Crystal & Symmetry & Method & Remark & Result & experiment \\
\hline
Hf9Ti3Ga4N2 & I4mm & r2SCAN & - & crystal density 10.98 g/cm^3; average nearest-neighbor distance 2.492 Å; a-axis lattice constant 6.184 Å; c-axis lattice parameter 16.27 Å; average distance from Ti to the nearest atom 2.116 Å; average distance from Hf to the nearest atom 2.489 Å & - \\
SiGeS$_{2}$Se$_{2}$ & P2$_{1}$ & HSE06+D3 & - & crystal density 3.305 g/cm^3; average nearest-neighbor distance 2.194 Å; a-axis lattice constant 6.271 Å; lattice parameter b 7.964 Å; c-axis lattice parameter 6.783 Å; cell angle beta (conventional cell) 106.8 deg & - \\
In$_{4}$TeS$_{3}$ & Pm & PBEsol & - & crystal density 5.616 g/cm^3; average nearest-neighbor distance 2.574 Å; a-axis lattice constant 4.549 Å; lattice parameter b 4.062 Å; c-axis lattice parameter 10.93 Å; cell angle beta (conventional cell) 90.82 deg & - \\
In$_{5}$CP$_{2}$N$_{2}$ & C2/m & PBEsol & - & crystal density 7.054 g/cm^3; average nearest-neighbor distance 2.348 Å; a-axis lattice constant 11.12 Å; lattice parameter b 5.095 Å; c-axis lattice parameter 7.847 Å; cell angle beta (conventional cell) 134.3 deg & - \\
HfZr$_{2}$Fe$_{9}$ & R$\bar{3}$m & r2SCAN & - & crystal density 8.436 g/cm^3; average nearest-neighbor distance 2.545 Å; a-axis lattice constant 4.953 Å; c-axis lattice parameter 24.00 Å; mean bond length at the Fe site for 6-fold coordination 2.462 Å & - \\
InAl$_{3}$Sb$_{2}$As$_{2}$ & P1 & HSE06 & - & crystal density 4.479 g/cm^3; average nearest-neighbor distance 2.552 Å; a-axis lattice constant 7.375 Å; lattice parameter b 8.516 Å; c-axis lattice parameter 8.519 Å; mean bond length at the Sb site for 4-fold coordination 2.673 Å & - \\
SrPbZr$_{2}$Se$_{6}$ & Pmn2$_{1}$ & r2SCAN & - & crystal density 5.944 g/cm^3; average nearest-neighbor distance 2.728 Å; a-axis lattice constant 3.975 Å; lattice parameter b 9.217 Å; c-axis lattice parameter 14.51 Å; mean bond length at the Sr site for 8-fold coordination 3.256 Å & - \\
Cd$_{2}$HgO$_{3}$ & Cc & r2SCAN+D3(BJ) & - & crystal density 9.449 g/cm^3; average nearest-neighbor distance 2.161 Å; a-axis lattice constant 5.999 Å; lattice parameter b 10.03 Å; c-axis lattice parameter 6.009 Å; cell angle beta (conventional cell) 113.1 deg & - \\
PdNiPtSi$_{2}$ & Pmc2$_{1}$ & r2SCAN & - & crystal density 10.44 g/cm^3; average nearest-neighbor distance 2.403 Å; a-axis lattice constant 2.894 Å; lattice parameter b 6.839 Å; c-axis lattice parameter 6.689 Å; mean bond length at the Ni site for 13-fold coordination 2.651 Å & - \\
AgCuIn2TeS3 & Cm & r2SCAN & - & crystal density 5.226 g/cm^3; average nearest-neighbor distance 2.420 Å; a-axis lattice constant 8.167 Å; lattice parameter b 8.336 Å; c-axis lattice parameter 7.059 Å; cell angle beta (conventional cell) 124.3 deg & - \\
MgCdZn$_{4}$S$_{2}$Se$_{4}$ & P1 & HSE06 & - & crystal density 4.601 g/cm^3; average nearest-neighbor distance 2.421 Å; a-axis lattice constant 7.005 Å; lattice parameter b 7.005 Å; c-axis lattice parameter 7.011 Å; mean bond length at the Mg site for 4-fold coordination 2.537 Å & - \\
Fe$_{2}$PtCo$_{5}$Ni & Cm & PBEsol & - & crystal density 10.90 g/cm^3; average nearest-neighbor distance 2.446 Å; a-axis lattice constant 7.945 Å; lattice parameter b 3.539 Å; c-axis lattice parameter 7.555 Å; cell angle beta (conventional cell) 108.8 deg & - \\
CuAg$_{3}$Cd$_{2}$Si$_{2}$S$_{4}$Te$_{4}$ & C2 & HSE06 & - & crystal density 5.210 g/cm^3; average nearest-neighbor distance 2.397 Å; a-axis lattice constant 8.588 Å; lattice parameter b 11.73 Å; c-axis lattice parameter 8.270 Å; cell angle beta (conventional cell) 90.72 deg & - \\
MoVPtWSe$_{8}$ & P2 & r2SCAN+rVV10 & - & crystal density 7.497 g/cm^3; average nearest-neighbor distance 2.471 Å; a-axis lattice constant 5.958 Å; lattice parameter b 6.929 Å; c-axis lattice parameter 6.212 Å; cell angle beta (conventional cell) 90.52 deg & - \\
Be$_{2}$FeRuSi$_{2}$ & Amm2 & r2SCAN & - & crystal density 6.139 g/cm^3; average nearest-neighbor distance 2.376 Å; mean bond length at the Ru site for 10-fold coordination 2.416 Å; mean bond length at the Fe site for 10-fold coordination 2.411 Å & - \\
Cd6Zn6S9Te2Se & P31m & r2SCAN & - & crystal density 4.835 g/cm^3; average nearest-neighbor distance 2.420 Å; a-axis lattice constant 7.071 Å; c-axis lattice parameter 13.40 Å; mean bond length at the Se site for 4-fold coordination 2.494 Å; mean bond length at the Te site for 4-fold coordination 2.648 Å & - \\
K$_{4}$Pt$_{2}$TeSe$_{3}$ & Cm & HSE06 & - & crystal density 5.236 g/cm^3; average nearest-neighbor distance 2.855 Å; a-axis lattice constant 8.510 Å; lattice parameter b 9.982 Å; c-axis lattice parameter 7.629 Å; cell angle beta (conventional cell) 116.9 deg & - \\
Sr$_{2}$Li$_{2}$CuAgO$_{4}$ & C2 & HSE06 & - & crystal density 4.787 g/cm^3; average nearest-neighbor distance 1.983 Å; a-axis lattice constant 7.700 Å; lattice parameter b 7.608 Å; c-axis lattice parameter 10.06 Å; cell angle beta (conventional cell) 89.89 deg & - \\
YTiCu2Pd4 & Pmm2 & r2SCAN & - & crystal density 9.216 g/cm^3; average nearest-neighbor distance 2.699 Å; a-axis lattice constant 4.505 Å; lattice parameter b 5.701 Å; c-axis lattice parameter 4.838 Å; mean bond length at the Pd site for 12-fold coordination 2.802 Å & - \\
K3Ag5F8 & Amm2 & r2SCAN & - & crystal density 5.303 g/cm^3; average nearest-neighbor distance 2.490 Å; a-axis lattice constant 6.202 Å; lattice parameter b 6.764 Å; c-axis lattice parameter 12.07 Å; mean bond length at the Ag site for 6-fold coordination 2.507 Å & - \\
Cd$_{4}$OSe$_{2}$S & Pc & HSE06 & - & crystal density 5.564 g/cm^3; average nearest-neighbor distance 2.369 Å; a-axis lattice constant 6.675 Å; lattice parameter b 7.126 Å; c-axis lattice parameter 10.59 Å; cell angle beta (conventional cell) 129.0 deg & - \\
Co$_{8}$AlB$_{3}$ & P422 & r2SCAN & - & crystal density 7.808 g/cm^3; average nearest-neighbor distance 2.113 Å; a-axis lattice constant 5.066 Å; c-axis lattice parameter 4.399 Å; mean bond length at the B site for 10-fold coordination 2.165 Å; mean bond length at the Al site for 10-fold coordination 2.268 Å & - \\
SrMgAl$_{2}$Si$_{2}$ & P$\bar{3}$m1 & r2SCAN & - & crystal density 2.980 g/cm^3; average nearest-neighbor distance 2.759 Å; a-axis lattice constant 4.503 Å; c-axis lattice parameter 7.045 Å; mean bond length at the Si site for 7-fold coordination 2.776 Å; mean bond length at the Al site for 7-fold coordination 2.710 Å & - \\
TiNbCo$_{16}$ & C2/m & r2SCAN & doubtful & crystal density 8.796 g/cm^3; average nearest-neighbor distance 2.429 Å; a-axis lattice constant 8.370 Å; lattice parameter b 7.577 Å; c-axis lattice parameter 7.130 Å; cell angle beta (conventional cell) 115.2 deg & - \\
La$_{2}$PdRh & Pm & r2SCAN & - & crystal density 8.244 g/cm^3; average nearest-neighbor distance 2.945 Å; mean bond length at the Rh site for 9-fold coordination 3.064 Å; mean bond length at the Pd site for 9-fold coordination 3.067 Å & - \\
α-molybdenum digermanide & - & r2SCAN & - & crystal density 8.497 g/cm^3; average nearest-neighbor distance 2.592 Å; a-axis lattice constant 6.351 Å; lattice parameter b 3.461 Å; c-axis lattice parameter 8.578 Å; mean bond length at the Mo site for 9-fold coordination 2.673 Å & a = 6.343, b = 3.451, c = 8.582 Å (diffraction, on the paper's own axes); MoGe2 (β, MoSi2 type, I4/mmm): density 8.91 g/cm³ (X-ray) \\
Zr5Se5O3 & Cm & r2SCAN & - & crystal density 5.563 g/cm^3; average nearest-neighbor distance 2.342 Å; a-axis lattice constant 12.03 Å; lattice parameter b 7.074 Å; c-axis lattice parameter 7.918 Å; cell angle beta (conventional cell) 127.2 deg & - \\
Ti$_{6}$NbMoCo$_{4}$ & I4/mmm & r2SCAN & - & crystal density 7.005 g/cm^3; average nearest-neighbor distance 2.609 Å; a-axis lattice constant 4.294 Å; c-axis lattice parameter 18.30 Å; mean bond length at the Mo site for 8-fold coordination 2.718 Å; mean bond length at the Nb site for 8-fold coordination 2.718 Å & - \\
Sr$_{4}$Ca$_{4}$Si$_{3}$Ge & I4mm & r2SCAN & - & crystal density 2.937 g/cm^3; average nearest-neighbor distance 3.070 Å; a-axis lattice constant 6.983 Å; c-axis lattice parameter 15.48 Å; mean bond length at the Ge site for 5-fold coordination 3.060 Å; mean bond length at the Si site for 5-fold coordination 3.055 Å & - \\
ScPt$_{5}$ & P6/mmm & r2SCAN & - & crystal density 16.08 g/cm^3; average nearest-neighbor distance 2.705 Å; a-axis lattice constant 5.220 Å; c-axis lattice parameter 4.466 Å; mean bond length at the Pt site for 6-fold coordination 2.660 Å & - \\
CuO (cupric oxide) & P4/nmm & r2SCAN+D3(BJ) & - & crystal density 5.817 g/cm^3; average nearest-neighbor distance 1.928 Å; mean bond length at the Cu site for 4-fold coordination 1.928 Å & CuO (tenorite, C2/c): density 6.4 g/cm³ \\
YSc$_{3}$CNS$_{2}$ & C2/m & r2SCAN & - & crystal density 4.141 g/cm^3; average nearest-neighbor distance 2.428 Å; a-axis lattice constant 12.10 Å; lattice parameter b 6.953 Å; c-axis lattice parameter 7.203 Å; cell angle beta (conventional cell) 123.8 deg & - \\